First-principles data

With HISS, we obtain for SrSb2HfO6 (space group R3) (remark: doubtful) an elastic stiffness coefficient c13 of 38.35 GPa, an elastic stiffness coefficient c33 of 64.53 GPa, an elastic stiffness coefficient c44 of 15.25 GPa, a ν_VRH of 0.352, a polycrystalline longitudinal elastic wave velocity vl of 4.046 km s⁻¹ and a shear sound speed (polycrystalline) of 1.935 km s⁻¹.

With DFT (r2SCAN), we obtain for PtAg3 (space group P4/mmm) an elastic stiffness coefficient c13 of 117.1 GPa, an elastic stiffness coefficient c33 of 157.8 GPa, an elastic stiffness coefficient c44 of 53.00 GPa, a ν_VRH of 0.370, a polycrystalline longitudinal elastic wave velocity vl of 3.784 km s⁻¹ and a shear sound speed (polycrystalline) of 1.719 km s⁻¹.

Calculations on Gd2AsO2 (space group I4/mmm) with hybrid DFT (HSE06) yield an elastic stiffness coefficient c13 of 34.14 GPa, an elastic stiffness coefficient c33 of 136.2 GPa, an elastic stiffness coefficient c44 of 13.25 GPa, a maximum site-projected spin moment of 6.923 Bohr magnetons, a ν_VRH of 0.339 and a polycrystalline longitudinal elastic wave velocity vl of 3.946 km s⁻¹.

With DFT-PBEsol, we obtain for LiInTe2 (space group R-3m) an elastic stiffness coefficient c13 of 20.51 GPa, an elastic stiffness coefficient c33 of 45.05 GPa, an elastic stiffness coefficient c44 of 21.04 GPa, a ν_VRH of 0.253, a polycrystalline longitudinal elastic wave velocity vl of 3.213 km s⁻¹ and a shear sound speed (polycrystalline) of 1.848 km s⁻¹.

With DFT-PBEsol, we obtain for ordered Sc0.2Ga0.8N (space group I-4m2) an elastic stiffness coefficient c13 of 141.4 GPa, an elastic stiffness coefficient c33 of 248.7 GPa, an elastic stiffness coefficient c44 of 84.27 GPa, a ν_VRH of 0.315, a polycrystalline longitudinal elastic wave velocity vl of 7.096 km s⁻¹ and a shear sound speed (polycrystalline) of 3.688 km s⁻¹.

Calculations on AuPt2Zn (space group P4/mmm) with DFT-PBEsol yield an elastic stiffness coefficient c13 of 188.5 GPa, an elastic stiffness coefficient c33 of 263.3 GPa, an elastic stiffness coefficient c44 of 82.12 GPa, a ν_VRH of 0.370, a polycrystalline longitudinal elastic wave velocity vl of 4.053 km s⁻¹ and a shear sound speed (polycrystalline) of 1.840 km s⁻¹.

Calculations on Al7PAs4Sb2 (space group R3m) with DFT-PBEsol yield an elastic stiffness coefficient c13 of 35.78 GPa, an elastic stiffness coefficient c33 of 132.5 GPa, an elastic stiffness coefficient c44 of 31.49 GPa, a ν_VRH of 0.271, an empirical Vickers hardness estimate of 5.471 GPa and a polycrystalline longitudinal elastic wave velocity vl of 5.548 km s⁻¹.

With DFT-PBEsol, we obtain for Mg4N2ClI (space group R-3m) an elastic stiffness coefficient c13 of 24.30 GPa, an elastic stiffness coefficient c33 of 142.0 GPa, an elastic stiffness coefficient c44 of 26.51 GPa, a ν_VRH of 0.243, a polycrystalline longitudinal elastic wave velocity vl of 6.139 km s⁻¹ and a shear sound speed (polycrystalline) of 3.575 km s⁻¹.

Calculations on BeHgMg2Se4 (space group R3m) with DFT-PBEsol yield an elastic stiffness coefficient c13 of 38.49 GPa, an elastic stiffness coefficient c33 of 105.7 GPa, an elastic stiffness coefficient c44 of 12.20 GPa, a ν_VRH of 0.363, a polycrystalline longitudinal elastic wave velocity vl of 3.867 km s⁻¹ and a shear sound speed (polycrystalline) of 1.793 km s⁻¹.

With DFT-PBEsol, we obtain for NaAgCdGeO4 (space group I-4) an elastic stiffness coefficient c13 of 69.79 GPa, an elastic stiffness coefficient c33 of 110.6 GPa, an elastic stiffness coefficient c44 of 10.85 GPa, a ν_VRH of 0.412, a polycrystalline longitudinal elastic wave velocity vl of 4.452 km s⁻¹ and a shear sound speed (polycrystalline) of 1.722 km s⁻¹.

Calculations on MgSiO3 (space group R32) with DFT-PBEsol yield an elastic stiffness coefficient c13 of 107.7 GPa, an elastic stiffness coefficient c33 of 457.9 GPa, an elastic stiffness coefficient c44 of 129.7 GPa, a ν_VRH of 0.251, a polycrystalline longitudinal elastic wave velocity vl of 10.08 km s⁻¹ and a shear sound speed (polycrystalline) of 5.812 km s⁻¹. Experimentally, MgSiO3 (Pbca) has a Poisson's ratio of 0.215 (295 K, Voigt-Reuss-Hill average of measured elastic constants). Experimentally, MgSiO3 (orthorhombic) has a transverse speed of sound of 4.864 km/s (single crystal, 298 K, Hill average from single-crystal elastic constants, Brillouin scattering). Experimentally, MgSiO3 (perovskite, Pnma) has a longitudinal speed of sound of 10.94 km/s (298 K).

With hybrid DFT (HSE06), we obtain for LiIrSe2 (space group R-3m) an elastic stiffness coefficient c13 of 32.83 GPa, an elastic stiffness coefficient c33 of 62.79 GPa, an elastic stiffness coefficient c44 of 12.86 GPa, a ν_VRH of 0.311, a polycrystalline longitudinal elastic wave velocity vl of 3.511 km s⁻¹ and a shear sound speed (polycrystalline) of 1.838 km s⁻¹.

With hybrid DFT (HSE06), we obtain for CaInSeS (space group R3m) an elastic stiffness coefficient c13 of 36.49 GPa, an elastic stiffness coefficient c33 of 100.4 GPa, an elastic stiffness coefficient c44 of 33.40 GPa, a ν_VRH of 0.299, a polycrystalline longitudinal elastic wave velocity vl of 4.333 km s⁻¹ and a shear sound speed (polycrystalline) of 2.319 km s⁻¹.

Calculations on LiYTe2 (space group P-3m1) with DFT-PBEsol yield an elastic stiffness coefficient c13 of 14.56 GPa, an elastic stiffness coefficient c33 of 63.44 GPa, an elastic stiffness coefficient c44 of 24.14 GPa, a ν_VRH of 0.214, a polycrystalline longitudinal elastic wave velocity vl of 3.574 km s⁻¹ and a shear sound speed (polycrystalline) of 2.156 km s⁻¹.

Calculations on ScCuTe2 (space group P-42_1m) with hybrid DFT (HSE06) yield an elastic stiffness coefficient c13 of 43.64 GPa, an elastic stiffness coefficient c33 of 76.20 GPa, an elastic stiffness coefficient c44 of 35.07 GPa, a ν_VRH of 0.279, a polycrystalline longitudinal elastic wave velocity vl of 3.897 km s⁻¹ and a shear sound speed (polycrystalline) of 2.158 km s⁻¹.

Calculations on VAg2 (space group P6/mmm) with DFT-PBEsol (remark: not the ground state; doubtful) yield an elastic stiffness coefficient c13 of 53.15 GPa, an elastic stiffness coefficient c33 of 384.1 GPa, an elastic stiffness coefficient c44 of 24.04 GPa, a direction-averaged ωp of 3.275 eV, a Drude plasma frequency for light polarized in the basal plane of 2.008 eV and an ωp ∥ c of 4.910 eV.